{"formula": "titanium tungsten niobium silicide TiW2NbSi4", "sg": "Pmm2, No. 25", "xc": "SCAN", "density of states within about 0.2 eV of the Fermi level [states/eV per atom]": 0.443}
{"formula": "H2CoO2", "sg": "P-3m1, No. 164", "xc": "rev-vdW-DF2", "density of states within about 0.2 eV of the Fermi level [states/eV per atom]": 0.918, "spin polarisation near the Fermi level [%]": -99.84, "largest spin moment on one atom [μB]": 2.612}
{"formula": "NbSe2", "case": "sheet, +0.5% biaxial strain in its plane", "xc": "GFN1-xTB (tight binding)", "density of states within about 0.2 eV of the Fermi level [states/eV per atom]": 1.595, "energy relative to the unstrained cell [meV/atom]": 0.368, "mean in-plane stress, positive in tension [N/m]": 0.283}
{"formula": "zirconium tantalum niobium nitride ZrTa2NbN4", "sg": "Cmmm, No. 65", "case": "at 3 GPa", "xc": "rSCAN", "density of states within about 0.2 eV of the Fermi level [states/eV per atom]": 0.368}
{"formula": "CoPtGeSi", "sg": "Pm", "case": "+0.75% biaxial strain in the (001) plane", "xc": "GGA-PBE", "density of states within about 0.2 eV of the Fermi level [states/eV per atom]": 0.235, "energy relative to the unstrained cell [meV/atom]": 1.355, "mean in-plane stress, positive in tension [GPa]": 2.046}
{"formula": "CuO", "sg": "P63mc", "xc": "GGA-PBEsol", "density of states within about 0.2 eV of the Fermi level [states/eV per atom]": 1.114, "shear modulus (Hill average) [GPa]": 19.71, "Young's modulus (Hill average) [GPa]": 56.66, "elastic constant C11 [GPa]": 156.3, "elastic constant C12 [GPa]": 129.2, "elastic constant C13 [GPa]": 143.7, "measured": "CuO (C2/c): shear modulus 47 GPa (polycrystal, measured elastic data extrapolated to full density), Young's modulus 125 GPa (polycrystal, measured elastic data extrapolated to full density)"}
{"formula": "scandium tantalum indium carbide ScTaInC", "sg": "P63mc, No. 186", "xc": "GGA-PBEsol", "density of states within about 0.2 eV of the Fermi level [states/eV per atom]": 0.281}
{"formula": "Cu2SeTe", "sg": "P-6m2, No. 187", "xc": "AM05", "density of states within about 0.2 eV of the Fermi level [states/eV per atom]": 0.512, "mean Fermi velocity [10⁵ m/s]": 6.952}
{"formula": "L10 AuAg", "case": "uniaxially strained by -1.5% along [100]", "xc": "GGA-PBE", "density of states within about 0.2 eV of the Fermi level [states/eV per atom]": 0.284, "mean Fermi velocity [10⁵ m/s]": 12.46, "energy relative to the unstrained cell [meV/atom]": 0.375, "uniaxial stress, positive in tension [GPa]": -0.946}
{"formula": "Ni2In-type Co2Ge", "xc": "GGA-PBE", "density of states within about 0.2 eV of the Fermi level [states/eV per atom]": 1.118}
{"formula": "La2Ag4PbGa intermetallic", "sg": "R-3m, No. 166", "xc": "r2SCAN+rVV10", "density of states within about 0.2 eV of the Fermi level [states/eV per atom]": 0.255}
{"formula": "lead tin niobium oxide PbSnNb2O6", "sg": "P4/mmm, No. 123", "case": "(100) plane strained biaxially by +0.8%", "xc": "GGA-PBEsol", "density of states within about 0.2 eV of the Fermi level [states/eV per atom]": 0.416, "mean in-plane stress, positive in tension [GPa]": 3.027}